Calculations on vanadium pentoxide (space group I4/mmm) with PET-MAD-S 1.6 (machine-learned potential) yield a volume per atom of 15.2 A^3/atom. In experiments on V2O5 (Pmmn), the volume is 12.80 Å³/atom (292 K, diffraction).

Calculations on AgVTe2 (space group R-3m) (cell parameters taken from AgSbTe2) with LDA yield an electronic DOS in a window of about ±0.2 eV centered on the Fermi energy of 1.153 states/eV per atom, an avg. Fermi velocity v_F of 1.509 10⁵ m/s, a spin polarisation in the vicinity of the Fermi level of 85.70 % and a highest spin moment of any atom of 2.733 μ_B.

With PBEsol, we obtain for Lu2NiSi3 (space group P-6m2) a volume per atom of 17.0 A^3/atom.

Calculations on CoNiTi2O6 (space group R3) with MACE-MPA-0 (machine-learned potential) yield a minimum optical phonon frequency ω_min at the Γ point (imaginary modes negative) of 129.3 1/cm.

With optB88-vdW, we obtain for HfZrSi2O8 (space group I-4m2) ((001) in-plane biaxial strain of -3%) a volume per atom of 10.5 A^3/atom.

With PBE+D3, we obtain for HgPbO3 (space group R32) a formation energy from the elements of -0.65 eV/atom.

Calculations on Ti3GeO8 (space group C2) with PBEsol (remark: doubtful) yield a CBM effective mass of 1.33 m0.

Calculations on hexagonal potassium bismuthide (space group P6_3/mmc) with PBE0 yield a theoretical min. direct gap of 1.078 eV.

Calculations on MnCoPtNi5 (space group Pmmm) ((001) in-plane biaxial strain of -1.5%) with PBE yield a net magnetic moment μ of 1.03 Bohr magnetons per atom.

Calculations on Ba2Bi2O2Se3 (space group C2/m) (uniaxially strained by -1.5% along [010]) with PBEsol (remark: doubtful: the result may have an error that comes from the set-up or the analysis) yield a CBM effective mass of 0.34 m0.

With MACE-MPA-0 (machine-learned potential), we obtain for Cs4MgAs2Cl12 (space group R-3m) (+1% biaxial strain in the (10-10) plane, other dimensions held) an E(ε) − E(0) of 0.619 meV/atom and a ⟨σ_∥⟩ (tension positive) of 0.300 GPa.

With PBE, we obtain for InAl2AsBi2 (space group Cm) a compression modulus of 42 GPa.

Calculations on L12 Ni3Pd (space group Pm-3m) with PET-OMat-S (machine-learned potential) yield a formation energy from the elements of 0.03 eV/atom.

Calculations on Ni6BSi2 (space group P-62m) (+1.6% biaxial strain in the (10-10) plane, other dimensions held) with PET-OMAD-S (machine-learned potential) yield an E(ε) − E(0) of 7.160 meV/atom and a ⟨σ_∥⟩ (tension positive) of 6.919 GPa.

Calculations on NbRhCoAg (space group Pmmm) ((001) in-plane biaxial strain of +2%) with PET-MAD-S 1.6 (machine-learned potential) yield an E(ε) − E(0) of 9.184 meV/atom and a ⟨σ_∥⟩ (tension positive) of 5.036 GPa.

With PBEsol, we obtain for Sc5C3N (space group P6_3mc) (P = 6 GPa) a volume per atom of 14.5 A^3/atom.